Formula & Space group & Case & Method & Remark & Result & expt. \\
\hline
helvite (Mn$_4$Be$_3$Si$_3$O$_{12}$S) & - & - & revPBE+D3 & D3 may have made this false & elastic stiffness constant C$_{33}$ 155 GPa; elastic stiffness constant C$_{44}$ 48.8 GPa; elastic stiffness constant C$_{66}$ 48.8 GPa & - \\
alpha-calcium fluoride & - & - & PBE0 & - & highest Γ-point phonon frequency including LO-TO splitting 469 cm^-1; LO(Γ) frequency 469 cm^-1 & zone-centre LO phonon = 460 cm⁻¹ \\
FeB-type PtY & - & - & LAK & - & formation enthalpy -1.33 eV per atom & formation enthalpy = -208 kJ/mol, or -1.078 eV/atom (powder, direct synthesis calorimetry at 1473 K) \\
hcp Mg & P63/mmc & - & vdW-DF2 & the same as without the splitting, since it has no polar mode & highest Γ-point phonon frequency including LO-TO splitting 232 cm^-1 & - \\
monoclinic Ba$_2$B$_6$O$_{13}$H$_4$ & P2$_1$ & - & PBE+D3 & - & calculated lowest direct bandgap 5.50 eV & - \\
La2MgTiO6 & P21/c & - & PBE0 & - & static dielectric constant 30.3 & static permittivity = 27.6 (powder, microwave resonator) \\
hexagonal Hg$_3$AsS$_4$Cl & P6$_3$mc & r²SCAN-relaxed geometry & LC-ωPBE & - & calculated lowest direct bandgap 7.58 eV & - \\
tetragonal Rh$_2$GdSi$_2$ & I4/mmm & - & r2SCAN & - & cohesive energy (E$_c$) 6.02 eV per atom & - \\
monoclinic CsSbS$_2$ & P2$_1$/c & - & r2SCAN+rVV10 & - & cohesive energy (E$_c$) 3.32 eV per atom & - \\
antifluorite Be2B & Fm-3m & - & BLYP & - & bulk modulus B 142 GPa & bulk modulus = 124 GPa (298 K, adiabatic) \\
B4 zinc oxide & - & r²SCAN-relaxed geometry & HSE06 & - & calculated energy band gap 2.53 eV & band gap = 3.37 eV (powder, 10 K, photoluminescence) \\
tetragonal Mn$_2$BaP$_2$ & I4/mmm & - & MS2 & - & orientation-averaged shear modulus G 38.0 GPa; E (polycrystalline average) 92.8 GPa; ν$_{iso}$ 0.221; elastic stiffness constant C$_{11}$ 122 GPa; elastic stiffness constant C$_{12}$ 16.8 GPa; elastic stiffness constant C$_{13}$ 31.8 GPa & - \\
tetragonal barium tungstate & - & r²SCAN-relaxed geometry & an optimally tuned hybrid with spin-orbit coupling & - & calculated energy band gap 7.36 eV & - \\
cubic strontium hexaboride & Pm-3m & - & LAK & - & unit cell dimension a 4.205 angstrom & a = 4.193 Å \\
hexagonal Cu$_2$La & P6/mmm & - & SCAN & - & formation enthalpy -0.23 eV per atom & - \\
monoclinic CASN & Cc & - & revPBE+D3 & - & formation enthalpy -1.40 eV per atom & - \\